DFT results

- magnesium mercury sulfide Mg<sub>5</sub>HgS<sub>6</sub> [P3m1, No. 156]: GLLB-SC calculated band gap 2.71 eV
- platinum zinc oxide PtZnO<sub>2</sub> [P4/nmm, No. 129], -2.25% biaxial strain parallel to (001): HSE06@PBE calculated band gap 2.28 eV
- SiO<sub>2</sub> [C2/c, No. 15], uniaxially strained by -1.5% along [100]: GGA-PBEsol calculated band gap 5.57 eV; vs observed: unstrained SiO2 (quartz, P3121): band gap = 9.0 eV (approximate)
- strontium mercury osmium oxide Sr<sub>2</sub>HgOsO<sub>6</sub> [Fm-3m, No. 225]: GGA-PBEsol calculated band gap 0.00 eV
- indium sulfide InS [C2/m, No. 12], +0.5% biaxial strain parallel to (001): rev-vdW-DF2 calculated band gap 0.59 eV; vs observed: unstrained InS (β, orthorhombic, Pnnm): band gap = 2.07 eV (indirect)
- Al6Te3SeS2, sheet: GLLB-SC calculated band gap 2.94 eV
- melonite (NiTe<sub>2</sub>): GGA-PBE calculated band gap 0.00 eV; vs observed: band gap = 0 eV (a metal, no gap)
- zirconium tungsten carbide ZrWC<sub>2</sub> [P-6m2, No. 187], -1.2% biaxial strain parallel to (0001): rev-vdW-DF2 calculated band gap 0.00 eV
- Mg2GeSiN4 [Pc], +3.6% uniaxial strain along [100]: mBJ calculated band gap 4.62 eV
- lead zirconium oxide PbZrO<sub>3</sub> [Amm2, No. 38], +1.5% biaxial strain parallel to (100): GGA-PBE calculated band gap 2.63 eV
- W2Se3Te [P3m1]: HSE06@PBE calculated band gap 0.96 eV
- Sn<sub>3</sub>S<sub>2</sub>Se<sub>4</sub> [C2/m, No. 12], +1.5% biaxial strain parallel to (100), zero out-of-plane strain: PBE+D3(BJ) calculated band gap 0.60 eV
- rutile VO<sub>2</sub> [P4<sub>2</sub>/mnm, No. 136]: LDA (VWN) calculated band gap 0.00 eV; vs observed: VO2 (monoclinic M1, P21/c): band gap = 0.7 eV (approximate, insulating phase below 68 C)
- InTe [C2/m], +0.75% biaxial strain in the (001) plane: PBE+D3 (remark: doubtful: the gap is so narrow that the bands may be crossed or inverted) calculated band gap 0.10 eV; vs observed: unstrained InTe (I4/mcm): band gap = 0.22 eV (polycrystal, optical absorption)
- Sb<sub>2</sub>Te<sub>3</sub> [R-3m, No. 166], uniaxial [11-20] strain of +4.5%, laterally clamped: HSE (remark: doubtful: the step to a band edge, which was taken from another method's bands, may not hold here) calculated band gap 0.00 eV; vs observed: unstrained Sb2Te3 (tetradymite, R-3m): band gap = 0.3 eV (298 K)
- BiSbSe<sub>3</sub>, 2D slab: PBE0@PBE calculated band gap 1.72 eV
- intermetallic MnFe<sub>6</sub>Pt<sub>2</sub>Pd [P4mm, No. 99], uniaxially strained by -0.5% along [001]: GGA-PBEsol calculated band gap 0.00 eV
- Heusler Ru<sub>2</sub>FeSn, -1.2% biaxial strain parallel to (001): GGA-PBEsol calculated band gap 0.00 eV
- Cs2S, sheet: HSE calculated band gap 1.92 eV
- barium lanthanum bismuth chloride BaLaBiCl<sub>8</sub> [C2, No. 5]: GGA-PBEsol calculated band gap 3.14 eV
- tetragonal ZrO<sub>2</sub>: rSCAN calculated band gap 4.59 eV; vs observed: band gap = 5.8 eV (tetragonal)
- sodium rhodium oxide NaRhO<sub>2</sub> [R-3m, No. 166]: GGA-PBE calculated band gap 0.00 eV
- SiGeN<sub>2</sub>O [P2<sub>1</sub>, No. 4], -1% biaxial strain parallel to (100): HSE06@PBE calculated band gap 5.46 eV
- rhombohedral LiNbO<sub>3</sub> [R3c, No. 161], relaxed from R3c: HSE06@PBE calculated band gap 5.46 eV; vs observed: optical gap = 3.83 eV (optical absorption)